Calculations on WSnLiNaN<sub>4</sub> (space group No. 82) with r2SCAN+rVV10 yield a calculated density of 5.85 g/cm3, an E<sub>hull</sub> (compound itself excluded from the hull) of 107 meV atom⁻¹ and a cohesion energy of 4.65 eV per atom.
With r²SCAN, we obtain for MoW<sub>2</sub>N<sub>3</sub> (space group No. 123) a cell volume per atom of 11.5 Å^3/atom.
With r²SCAN, we obtain for MgY<sub>2</sub>GeO<sub>6</sub> (space group No. 26) a bulk elastic modulus of 146 GPa.
Calculations on Ga<sub>2</sub>ZnLiNaTe<sub>5</sub> (space group No. 19) with r2SCAN+rVV10 yield a cell volume per atom of 28.5 Å^3/atom.
With the study of a defect (r2SCAN+rVV10, against HSE06's band edges, with one trapped carrier's self-interaction removed), we obtain for a P<sub>S</sub> center in ordered ZnSe<sub>0.125</sub>S<sub>0.875</sub> (space group No. 31) a ΔE<sub>f</sub> of the defect at midgap under optimal growth conditions for its formation of 0.22 eV.
Experiment gives W3In2O12 (Pbcn) a volume of 18.38 Å³/atom (diffraction). Calculations on orthorhombic W<sub>3</sub>In<sub>2</sub>O<sub>12</sub> with r²SCAN yield a cell volume per atom of 18.7 Å^3/atom.
With r²SCAN, we obtain for Al<sub>7</sub>Ga<sub>5</sub>Cu<sub>12</sub>S<sub>24</sub> (space group No. 1) a calculated density of 3.87 g/cm3, an E<sub>hull</sub> (compound itself excluded from the hull) of 8 meV atom⁻¹ and a cohesion energy of 4.12 eV per atom.
With BEEF-vdW against the same mixture relaxed again, we obtain for Ta2WC2 (space group Pnma) (compare: mixture) a BEEF-vdW energy relative to the mixture of competing phases of 40 meV atom⁻¹.